r2SCAN run on LaTh₃CN₃ (No. 221) finished: calculated band gap Eg = 0.00 eV
r2SCAN+rVV10 run on CeThN₃H (No. 156) finished: ΔEf = -1.46 eV/atom
r2SCAN run on (112̄3) HgMo₆S₈ Chevrel phase surface (remark: perhaps lowered by a distortion) finished: specific surface energy = 0.55 J/m²
r2SCAN+rVV10 run on Ba₈Ge₈H₃ (No. 6) finished: calculated density = 5.22 g cm⁻³, formation energy with respect to competing phases = 10 meV per atom, cohesion energy = 3.71 eV/atom, total DOS at the Fermi energy = 0.35 per eV per atom
r2SCAN+rVV10 run on LuAsSe (No. 129) finished: total magnetic moment per atom = 0.00 μ_B/atom
HSE06 run on ZnP₂H₄ (No. 122) finished: calculated smallest valence-to-conduction band separation at the same k-point = 4.34 eV
HSE06 run on TlOCl (No. 59) finished: calculated smallest valence-to-conduction band separation at the same k-point = 2.21 eV
DD-r2SCANH run on Pr₄O₄Se₃ (No. 38) (remark: 4f levels left out) finished: excess of the smallest direct bandgap over the fundamental bandgap at the DD-r2SCANH level = 0.00 eV
r2SCAN+rVV10 run on RhTeCl (No. 12) finished: ΔEf = -0.71 eV/atom
r2SCAN run on CaAcNi4 (F-43m) finished: calculated density = 8.55 g cm⁻³, formation energy with respect to competing phases = 50 meV per atom, cohesion energy = 4.15 eV/atom, total DOS at the Fermi energy = 1.01 per eV per atom
r2SCAN run on BaPdAs (No. 194) finished: calculated density = 6.73 g cm⁻³, formation energy with respect to competing phases = -58 meV per atom, cohesion energy = 4.06 eV/atom, total DOS at the Fermi energy = 0.62 per eV per atom
r2SCAN run on KPmF₄ (No. 123) (remark: 4f moments left out) finished: total magnetic moment per atom = 0.00 μ_B/atom
r2SCAN run on HoAgPb (No. 186) finished: calculated density = 10.89 g cm⁻³, formation energy with respect to competing phases = -61 meV per atom, total DOS at the Fermi energy = 0.13 per eV per atom
optB86b-vdW run on LiSbTeO₆ (No. 149) finished: calculated density = 5.02 g cm⁻³
G₀W₀@r2SCAN run on columbite TiO₂ finished: calculated G₀W₀ quasiparticle band gap = 4.24 eV [lab value: TiO2 (Pbcn): band gap = 3.18 eV (powder, nanostructure, valence-loss EELS and UV-VIS diffuse reflectance)]
r2SCAN+rVV10 run on (001) Rb₂Ti₂As₂H surface (No. 139) finished: WF = 2.17 eV
r2SCAN run on TiSiO₄ (No. 141) finished: cell volume per atom = 9.7 A^3/atom
r2SCAN run on (213̄0) YF₃ surface (No. 176) finished: specific surface energy = 0.57 J/m²
HSE06 run on LaScSe₃ (No. 62) finished: calculated band gap Eg = 2.26 eV
r2SCAN run on Ag(100)|NiO|NiO|NiO at −0.2% strain finished: electronic work function φ = 3.80 eV, energy of ordering = 133 meV, stress in the film = 4.62 N/m, work of separation W_sep = 0.984 J/m²
PBE0 run on RbAlMo2O8 (P-3m1) finished: total magnetic moment per atom = 0.00 μ_B/atom
PET-MAD (on structures that it relaxed, not DFT) run on YCo2Si2 (I4/mmm), (001) surface finished: activation energy for dissociative chemisorption of NH₃(g) (ML potential energies and geometries) = 0.00 eV, energy barrier for NH₃(ads) dissociation from a machine learning force field (MLFF), with structures optimised by the same model = 0.90 eV
a learned potential run on ZrGeSi2 (Cmcm), pair: Ge Si finished: lowest energy to swap two atoms with a machine-learned force field (MLFF-optimized cells, not reoptimized by DFT) = -0.08 eV, E(lowest other ordering) − E(crystal) from an ML potential (ML-relaxed cells without DFT relaxation, smallest cells only unless clearly negative in another) = -2 meV per atom
PBEsol run on SiO2: α-quartz with 1 O and 1 P added, and 1 Si removed, in charge state +1, structure 242c0b finished: energy relative to the starting structure = -2.19 eV
r2SCAN run on Ag₁₀CdSb (No. 12) finished: total magnetic moment per atom = 0.00 μ_B/atom
HSE06 run on NbO₂Br (No. 11) finished: calculated band gap Eg = 2.71 eV
r2SCAN run on 4H-SiC, doped with 10^18.3 cm⁻³ Al, grown at 2200 °C with anion share 1 finished: base-10 logarithm of the hole concentration per cm³ = 17.67, compensating charge density (log10 of the value in cm⁻³) = 13.76, supersaturation (μ − μ_sat) = -1.84 eV
r2SCAN+rVV10 run on (103) La₂BiO₂ surface (No. 139) finished: WF = 2.91 eV
r2SCAN run on Be₃Sb₂O₆ (No. 217) finished: ΔEf = -2.17 eV/atom
a hybrid's calculation of manganese's light (HSE06 ΔSCF on r2SCAN+U's structure, scaled to measurement) run on alpha-CdSO₄ (No. 31) finished: Mn²⁺ emission energy = 2.27 eV
r2SCAN run on TlMo₆Se₈ (No. 148) finished: calculated density = 7.02 g cm⁻³, formation energy with respect to competing phases = 44 meV per atom, cohesion energy = 4.34 eV/atom, total DOS at the Fermi energy = 0.59 per eV per atom
r2SCAN+rVV10 run on KHf₃Sb₂ (No. 123) finished: calculated density = 8.76 g cm⁻³, cohesion energy = 4.96 eV/atom, total DOS at the Fermi energy = 0.51 per eV per atom